- ordered Sn0.25Ge0.125Si0.625 [P-42m, #111], uniaxial [110] strain of +4.5%: MN15-L calculated Eg 0.3 eV
- beta-HfMo2O8 [C2/c, #15], -2% equibiaxial strain in (001): PET-MAD-S 1.6 (machine-learned potential) E_strained − E_unstrained 6.851 meV/atom, mean in-plane normal stress in the tension-positive convention -4.431 GPa
- CaHg2ZnS4 [P3m1, #156]: DFT (PBEsol) hole effective mass (harmonic mean over directions) 0.402 mₑ, arithmetic mean of the Voigt and Reuss shear moduli 6.83 GPa, E_VRH 19.68 GPa, elastic constant C11 73.30 GPa, elastic constant C12 46.17 GPa
- ordered TaAs0.5P0.5 [Cm, #8]: DFT (PBEsol) average volume per atom 16 Å^3/atom
- BNbO4 [I41/amd]: HSE06+BSE binding energy of the first direct exciton 0.407 eV, EX (lowest bright state) 3.893 eV, n(589 nm) with excitonic effects 2.448
- delta-GaSe [P63mc, #186], uniaxial [1-100] strain of -1%: PET-OMat-S+D3(BJ) (machine-learned potential) E_strained − E_unstrained 0.615 meV/atom, σ (uniaxial, tension positive) -0.822 GPa
- Ti3GeTe8 [P2, #3]: optB86b-vdW (remark: doubtful: it includes the strain energy of another functional's geometry) E_form -0.4 eV/atom
- SrCu2 [P6/mmm, #191]: HSE06 hybrid DFT E_form -0.1 eV/atom
- TaTe4 [P4/mcc, #124], uniaxial [001] strain of +0.8%: optB88-vdW average volume per atom 31 Å^3/atom; vs experimental value: unstrained TaTe4 (P4cc): volume 28.89 Å³/atom (diffraction)
- Al2GaB2P5 [Cm], +4.5% uniaxial strain along [010]: PET-OMAD-S (machine-learned potential) (remark: without LO-TO splitting) highest optical phonon frequency at Γ 687 1/cm
- Mg3ZnTe4 [P-43m], +4.5% biaxial strain in the (111) plane: r2SCAN meta-GGA (remark: without LO-TO splitting) highest optical phonon frequency at Γ 260 1/cm
- AgInGeS4 [I-4, #82]: PET-OMat-S (machine-learned potential) average volume per atom 26 Å^3/atom
- tetragonal Pt2Si, (100) in-plane biaxial strain of +2.4%, no out-of-plane cell relaxation: HSE06 hybrid DFT DOS within ~0.2 eV of EF 0.208 states/eV per atom, Fermi-surface average of vF 12.64 10⁵ m/s, E_strained − E_unstrained 25.64 meV/atom, mean in-plane normal stress in the tension-positive convention 10.24 GPa
- Hf2SiS6 [P-31m]: rev-vdW-DF2 (remark: doubtful: the gap is so narrow that the bands may be inverted) hole effective mass (harmonic mean over directions) 0.760 mₑ
- Sc2YAlO6 [R-3, #148]: OFR2 calculated Eg 4.5 eV
- ordered Mg0.75Cd0.25S [P-4m2, #115]: DFT (PBEsol) (remark: without LO-TO splitting) highest optical phonon frequency at Γ 390 1/cm